DFT results

rhodochrosite (manganese(II) carbonate) (under biaxial strain of +2% in the (10$\bar{1}$0) plane) was studied in PBE, where its magnetic moment per atom equals 0.00 μ_B/atom.

C1 Si9 (No. 160) was studied in PET-OMat-S (machine-learned potential), where its atomic volume equals 18.4 A^3/atom.

MgLaScO4 (I4mm) (at 8 GPa) was studied in HSE06, where its calculated minimum direct band gap equals 4.464 eV.

geikielite (magnesium metatitanate) (-1% [11$\bar{2}$0] uniaxial strain) was studied in rigid-ion Morse (force field), where its atomic volume equals 10.5 A^3/atom. In the lab, unstrained MgTiO3 (R-3) shows a volume of 10.25 Å³/atom (diffraction).

α-magnesium antimonide was studied in r2SCAN, where its lowest Γ-point phonon frequency excluding acoustic modes (imaginary reported as negative) equals 77.37 cm⁻¹.

Within HSE06, Sc2InAlN4 (P2/m) is found to have a calculated minimum direct band gap of 2.715 eV.

Within rVV10, 2H β-gallium(II) selenide (remark: doubtful: it includes the strain energy of another functional's geometry) is found to have a ΔH$_{f}$ of -0.54 eV atom⁻¹. Measurements on GaSe (phase not stated) find a formation enthalpy of -145 kJ/mol (single crystal, 298.15 K, combustion and synthesis calorimetry).

Within rSCAN, rock-salt zirconium mononitride (No. 225) (under biaxial strain of -1.2% in the (001) plane) is found to have a DOS near E$_{F}$ (about ±0.2 eV) of 0.316 states/eV per atom, a ⟨v$_{F}$⟩ of 10.54 10⁵ m/s, a strain energy of 7.197 meV per atom and an avg. in-plane stress (+ = tension) of -8.067 GPa.